Calculated properties

## AuRbO (space group I4/mmm)
r²SCAN+rVV10 results
mass density: 7.08 g/cm³
energy above the convex hull of competing phases: -35 meV per atom
cohesive energy: 3.43 eV atom⁻¹

## Pd3F10 (space group C2/m)
DFT-r2SCAN results
maximum atomic magnetic moment μ_max: 0.63 μB
μ_0M_s: 0.13 T
magnitude of the spin polarisation P at the Fermi energy: 95 %
ferromagnetic stabilization energy relative to the lowest competing magnetic order: 8 meV per magnetic atom

## Cu2RbAs4 (space group Cmce)
r²SCAN+rVV10 results
net magnetization: 0.00 Bohr magnetons per atom

## IrTi6Ge (space group Pm-3)
DFT-r2SCAN results
volume per atom: 15.8 Å³ per atom

## Bi3HgMg2Rb3 (space group Cmme)
DFT-HSE06 results
theoretical bandgap energy: 0.25 eV

## CuEr2Cl7 (space group C2)
vdW-DF3-opt2 results
mass density: 3.81 g/cm³

## Mn2O3 (space group R-3)
r²SCAN+U results
maximum atomic magnetic moment μ_max: 4.06 μB
μ_0M_s: 0.00 T
ferromagnetic stabilization energy relative to the lowest competing magnetic order: -18 meV per magnetic atom
lab value: Mn2O3 (Pbca): ordered moment 3.5 μB (for Mn, 2 K, neutron powder diffraction)

## MnPtCl6 (space group Fm-3m)
DFT-r2SCAN results
maximum atomic magnetic moment μ_max: 4.21 μB
μ_0M_s: 0.00 T
ferromagnetic stabilization energy relative to the lowest competing magnetic order: -49 meV per magnetic atom

## BiTlSe2 (space group R-3m)
DFT-PBE results
volume per atom: 33.0 Å³ per atom

## WO2 (space group P4_2/mnm)
a test of r²SCAN+U's magnetic order (no splitting calculated) results
average altermagnetic spin splitting (HSE06): 0.000 eV

## PdCoFe2 (space group Fm-3m)
DFT-r2SCAN results
mass density: 8.97 g/cm³
energy above the convex hull of competing phases: 169 meV per atom
cohesive energy: 4.55 eV atom⁻¹
N(EF): 1.28 per eV per atom

## D03 Mg3Y
DFT-r2SCAN results
mass density: 2.75 g/cm³
energy above the convex hull of competing phases: -12 meV per atom
cohesive energy: 2.41 eV atom⁻¹
N(EF): 0.45 per eV per atom

## ZnMo6S8 (space group P1)
DFT-r2SCAN results
mass density: 5.40 g/cm³
energy above the convex hull of competing phases: 18 meV per atom
cohesive energy: 4.72 eV atom⁻¹
N(EF): 0.59 per eV per atom

## AlCd2LiS4 (space group I-4)
HSEsol results
theoretical direct gap Eg^dir: 3.40 eV
mass density: 3.70 g/cm³

## Sn3Rh5 (space group P6_3/mcm)
DFT-r2SCAN results
theoretical bandgap energy: 0.00 eV

## SnYCaN3 (space group P3m1)
DFT-r2SCAN results
mass density: 5.83 g/cm³
energy above the convex hull of competing phases: 61 meV per atom
cohesive energy: 4.97 eV atom⁻¹

## Ba2NiWO6 (space group Fm-3m)
DFT-r2SCAN results
shear modulus μ: 76 GPa
elastic modulus (E): 195 GPa

## RuFe2O3Cl4 (space group Immm), double counting: following, kelvin: 600
PBEsol+DMFT at 600 K results
magnetic-ion share of the DOS at whichever edge of that gap has the smaller share: 0.0 %

## AgRb2PS4 (space group Ibam)
r²SCAN+rVV10 results
net magnetization: 0.00 Bohr magnetons per atom

## Tl3Li5Br12 (space group P1)
DFT-HSE06 results
theoretical bandgap energy: 2.37 eV

## Rb6Mn7F20 (space group C2/m)
r²SCAN+U results
ΔHf: -2.99 eV atom⁻¹

## Mo5P3S2 (space group P-6m2)
DFT-PBE results
K0: 211 GPa

## WCoLaNaO6 (space group P2_1)
r²SCAN+U results
volume per atom: 12.1 Å³ per atom

## LN-type TiZnO3
DFT-HSE06 results
theoretical bandgap energy: 4.57 eV
lab value: TiZnO3 (R-3): band gap 3.06 eV

## CdZr3 (space group P4/mmm)
r²SCAN+rVV10 results
ΔHf: -0.09 eV atom⁻¹

## Th3NbAlSn4 (space group Cmcm)
DFT-r2SCAN results
volume per atom: 26.2 Å³ per atom

## K2Li4UO6 (space group P-3m1)
DFT-r2SCAN results
net magnetization: 0.00 Bohr magnetons per atom

## chalcopyrite AlAgS2
DFT-r2SCAN results
shear modulus μ: 21 GPa
elastic modulus (E): 56 GPa

## CaSr2Br6 (space group R-3)
r²SCAN+rVV10 results
mass density: 3.66 g/cm³
energy above the convex hull of competing phases: 45 meV per atom
cohesive energy: 3.99 eV atom⁻¹

## FeNbAs (space group Pnma)
DFT-PBE results
mass density: 8.80 g/cm³
energy above the convex hull of competing phases: 37 meV per atom
cohesive energy: 5.44 eV atom⁻¹
N(EF): 0.34 per eV per atom

## InF3 (space group Fd-3m)
DFT-PBE results
ΔHf: -2.48 eV atom⁻¹
lab value: InF3 (R-3c): formation enthalpy -1189.9 kJ/mol (298 K)

## MgAl2Te2Cl2 (space group P3m1)
r²SCAN+rVV10 results
net magnetization: 0.00 Bohr magnetons per atom